{"compound": "Pd2AgGa", "space_group": "P4/mmm, #123", "method": "r2SCAN+rVV10", "in-plane ρ0 × λ (⊥ c) [10⁻¹⁶ Ω m²]": 12.20, "(ρλ)_c [10⁻¹⁶ Ω m²]": 9.507}
{"compound": "Ag2BiAsO6", "space_group": "C2, #5", "method": "r2SCAN", "lowest optical-branch frequency at the BZ center (negative for an imaginary mode) [cm⁻¹]": 63.85}
{"compound": "YZrZn2", "space_group": "P4/mmm", "method": "SevenNet-0 (machine-learned potential)", "mean atomic volume [Å³/atom]": 20.8}
{"compound": "BaMg2AgGe", "space_group": "I4mm", "method": "PBEsol", "(ρλ)_c [10⁻¹⁶ Ω m²]": 17.84}
{"compound": "TaPt", "space_group": "P4/mmm, #123", "method": "HSE06", "second-order elastic constant C13 [GPa]": 171.6, "second-order elastic constant C33 [GPa]": 487.3, "second-order elastic constant C44 [GPa]": 168.2, "Poisson's ratio (Hill)": 0.286, "longitudinal wave speed cL in a polycrystal [km/s]": 4.802, "transverse acoustic velocity vT in polycrystalline form [km/s]": 2.629}
{"compound": "delafossite PdCoO2", "space_group": "R-3m", "system": "+0.8% biaxial strain in the (10-10) plane", "method": "PBEsol", "lowest optical-branch frequency at the BZ center (negative for an imaginary mode) [cm⁻¹]": 159.2}
{"compound": "CaAgRhH6", "space_group": "F-43m, #216", "system": "uniaxial [001] strain of +1.5%", "method": "PBEsol", "elastic strain energy [meV atom⁻¹]": 0.471, "σ (uniaxial, tension positive) [GPa]": 1.105}
{"compound": "CaCdZn2Te4", "space_group": "R3m, #160", "method": "r2SCAN", "mean atomic volume [Å³/atom]": 33.7}
{"compound": "Sn6SiS4O4", "space_group": "F-43m", "method": "r2SCAN+rVV10", "mass density [g/cm³]": 5.021, "⟨dNN⟩ [Å]": 2.212, "unit cell dimension a [Å]": 10.72, "average nearest-neighbor distance for oxygen atoms [Å]": 1.665, "average nearest-neighbor distance for sulfur atoms [Å]": 2.486}
{"compound": "ordered Cd0.5Zn0.5O", "space_group": "I-42d, #122", "method": "r2SCAN0+SOC", "theoretical band gap [eV]": 2.39}
{"compound": "CrPt", "space_group": "P4/mmm, #123", "method": "PBEsol", "remark": "not the ground state; doubtful", "magnetic moment per atom [μB/atom]": 0.42}
{"compound": "Lu2SbTe", "space_group": "R3m", "method": "r2SCAN", "electron-phonon resistivity at 300 K [μΩ·cm]": 78.0}
{"compound": "Li5Pt", "space_group": "P-62m, #189", "method": "r2SCAN", "remark": "without LO-TO splitting", "ω_max(Γ) [cm⁻¹]": 463}
{"compound": "SrCdSn2O6", "space_group": "R3, #146", "method": "r2SCAN", "formation energy [eV atom⁻¹]": -2.03}
{"compound": "ordered Sn0.5Ge0.25Si0.25", "space_group": "P3m1, #156", "method": "LDA", "remark": "doubtful: it includes the strain energy of another functional's geometry", "formation energy [eV atom⁻¹]": 0.12}
{"compound": "BaCd2Sb", "space_group": "P4mm, #99", "method": "PBEsol", "remark": "without LO-TO splitting", "ω_max(Γ) [cm⁻¹]": 128}
{"compound": "BaZn2Al", "space_group": "R-3m, #166", "method": "MS2", "N(E) within ~0.2 eV of EF [states/eV per atom]": 0.632, "Fermi-surface average of vF [10⁵ m/s]": 5.135}
{"compound": "Si3C2", "space_group": "Cm", "system": "+1.6% biaxial strain in the (001) plane, other dimensions held", "method": "PET-OMAD-S (machine-learned potential)", "remark": "without LO-TO splitting", "ω_max(Γ) [cm⁻¹]": 952}
{"compound": "GaAl2P2As", "space_group": "P3m1, #156", "method": "HSE06", "theoretical band gap [eV]": 2.11}
{"compound": "Sc2SbBi", "space_group": "P6_3/mmc, #194", "system": "(0001)-plane biaxial strain: +1%", "method": "PBEsol", "lowest optical-branch frequency at the BZ center (negative for an imaginary mode) [cm⁻¹]": 57.50}
{"compound": "ScTaO4 (scandium tantalate)", "space_group": "C2/c, #15", "system": "(001)-plane biaxial strain: -1.2%", "method": "PBEsol", "lowest optical-branch frequency at the BZ center (negative for an imaginary mode) [cm⁻¹]": 114.8}
{"compound": "TaW4Ti", "space_group": "Cmm2, #35", "method": "PBEsol", "N(E) within ~0.2 eV of EF [states/eV per atom]": 0.844, "modulus of rigidity (Hill average) [GPa]": 103.4, "VRH-averaged elastic modulus E [GPa]": 272.9, "orientationally averaged unscreened plasma frequency [eV]": 5.697, "ρ × λ (directional average) [10⁻¹⁶ Ω m²]": 8.690, "Poisson's ratio (Hill)": 0.320}
{"compound": "V2Ru2PtAu3", "space_group": "Fmmm, #69", "method": "PBEsol", "formation energy [eV atom⁻¹]": -0.01}
{"compound": "MgGaAlSeS2Te", "space_group": "P1, #1", "system": "(001)-plane biaxial strain: -1.6%", "method": "r2SCAN", "elastic strain energy [meV atom⁻¹]": 1.970, "avg. in-plane stress (+ = tension) [GPa]": -0.785}
{"compound": "La3FeBi", "space_group": "R3m", "system": "-2% biaxial strain in the (0001) plane", "method": "r2SCAN", "remark": "without LO-TO splitting", "ω_max(Γ) [cm⁻¹]": 141}
{"compound": "NbNi6Si", "space_group": "P-6m2", "method": "PBEsol", "second-order elastic constant C33 [GPa]": 403.5, "second-order elastic constant C44 [GPa]": 57.63, "Poisson's ratio (Hill)": 0.341, "longitudinal wave speed cL in a polycrystal [km/s]": 6.271, "transverse acoustic velocity vT in polycrystalline form [km/s]": 3.083, "θD^el [K]": 461.1}
{"compound": "WO3 (tungsten trioxide)", "space_group": "Pbcm, #57", "method": "PET-OMAD-S (machine-learned potential)", "mean atomic volume [Å³/atom]": 13.9, "experimental value": "WO3 (P21/c): volume = 13.24 Å³/atom (diffraction)"}
{"compound": "HfZr2Se6", "space_group": "P-31m, #162", "method": "HSE06", "theoretical band gap [eV]": 1.02}
{"compound": "MgScSn2", "space_group": "P4/mmm, #123", "method": "HISS", "remark": "doubtful", "Fermi-surface average of vF [10⁵ m/s]": 6.974}
{"compound": "Ti3Fe2Zn", "space_group": "P4/mmm, #123", "method": "r2SCAN+rVV10", "formation energy [eV atom⁻¹]": -0.22}
{"compound": "Mn5Fe", "space_group": "P-62m", "system": "+3.38% shear strain between [11-20] and [1-100]", "method": "PBEsol", "N(E) within ~0.2 eV of EF [states/eV per atom]": 1.246, "elastic strain energy [meV atom⁻¹]": 5.334, "shear stress τ [GPa]": 4.747}
{"compound": "LuBS3", "space_group": "C2/m, #12", "method": "PBEsol", "remark": "doubtful: two programs disagree under PBEsol", "me* [m_0]": 0.99}